DFT results

With hybrid DFT (HSE06), we obtain for anatase titanium(IV) oxide a formation energy of -3.21 eV/atom. As measured, it has a formation enthalpy of -941.4 kJ/mol (anatase).

With HSE06+D3, we obtain for YCd4O10B3 (Cm) a lattice constant a of 7.870 Å, a lattice constant b of 15.634 Å, a lattice constant c of 3.465 Å and a cell angle β of 99.95 degrees.

With RPBE, we obtain for NbBr5 (niobium(V) bromide) (P-1) (remark: it relaxed far from the starting structure) a volume of 52.7 Å³/atom. Experiment gives NbBr5 (P-1) a volume of 30.28 Å³/atom (215 K, diffraction).

With BLYP, we obtain for zinc-blende mercury(II) selenide an elastic constant C33 of 43.5 GPa, an elastic constant C44 of 19.6 GPa and an elastic constant C66 of 19.6 GPa. Experiment gives it a C44 of 23.07 GPa (0 K, 10 MHz ultrasonic pulse-echo).